Computed values

DFT-PBE run on TiMoN2 [P-6m2], (11-20) surface, 4.3 Å film finished: nearest-neighbor distance averaged over all atoms = 1.978 Å, film thickness (nucleus to nucleus) = 2.811 Å, shortest interatomic contact = 1.934 Å
DFT (r2SCAN) run on GaAlSiO5 [Pc, #7] finished: m_e* = 0.42 m_e
r2SCAN+D3(BJ) run on Ga4TeSeS2 [Cm], sheet, 1 layer finished: heat of formation = -0.59 eV atom⁻¹
DFT (r2SCAN) run on CdHfO3 [R3c], (11-20) surface, 11.0 Å film finished: specific surface energy = 1.37 J/m^2
PET-MAD-S 1.6 (machine-learned potential) run on ScGeSbTe4 [R3m, #160], neutral point defect V_Te (next to 3 Sb and 3 Sc), 28-atom cell, from the pure elements (remark: doubtful: it includes the strain energy of another functional's geometry) finished: formation energy E_f = 2.82 eV
DFT-PBE run on diamond cubic Si [Fd-3m], (111) surface, 18.9 Å film, hydrogen-capped finished: nucleus-to-nucleus film thickness excluding hydrogen atoms = 16.53 Å, closest contact distance among atoms other than hydrogen = 2.361 Å
DFT (LDA) run on CoCuAl2 [P4/mmm, #123] (remark: doubtful: it includes the strain energy of another functional's geometry) finished: heat of formation = -0.44 eV atom⁻¹
DFT-PBEsol run on AlPO4 [I-4], Ge substituting for Al, 1 in 5 finished: ΔE_sub = 5.98 eV
DFT-PBE run on TaMoS2Se2 [P3m1, #156], neutral point defect V_Ta, 24-atom cell (remark: doubtful) finished: D(E) averaged from about 0.4 eV below to about 0.4 eV above E_F = 0.248 states/eV per atom
r2SCAN+rVV10 run on chromium(III) nitride [I4/mmm, #139], point defect O_N, 1 in 16 (remark: doubtful: it includes the strain energy of another functional's geometry) finished: ΔE_sub = -2.00 eV
DFT (r2SCAN) run on Pd [Fm-3m] (remark: doubtful) finished: D(E) averaged from about 0.4 eV below to about 0.4 eV above E_F = 1.585 states/eV per atom
SevenNet-l3i5 (machine-learned potential) run on TiW2 (001) [Fmmm, #69], 6.7 Å film finished: specific surface energy = 3.15 J/m^2
r2SCAN+rVV10 run on ordered MoSe1.5Te0.5 [P3m1, #156], neutral point defect Mo_Se (site 1 of 3), 24-atom cell finished: net magnetic moment of the simulation cell (spin only) = 2 Bohr magnetons, highest spin magnetic moment among all atomic sites = 1.924 Bohr magnetons
WC run on Al8N5P3 [P3m1, #156], point defect Pb_Al (site 5 of 8), 4.17% Pb finished: D(E) averaged from about 0.4 eV below to about 0.4 eV above E_F = 0.058 states/eV per atom
DFT (r2SCAN) run on ordered Mg0.75Cd0.125Zn0.125O [P2/m, #10] finished: unit-cell parameter a = 5.240 Å, cell length b = 3.018 Å, c-axis length = 10.09 Å
DFT (r2SCAN) run on HPbOBr [Pnma, #62] finished: unit-cell parameter a = 7.432 Å, cell length b = 4.105 Å, c-axis length = 10.08 Å, ρ = 6.569 g/cm³, nearest-neighbor distance averaged over all atoms = 1.786 Å, shortest interatomic contact = 0.971 Å [experiment: a = 7.384, b = 4.089, c = 10.01 Å (Guinier powder X-ray diffraction, on the paper's own axes), density 6.721 g/cm³ (rhombic (laurionite-type, bromolaurionite), single crystal, 292 K, printed as specific gravity)]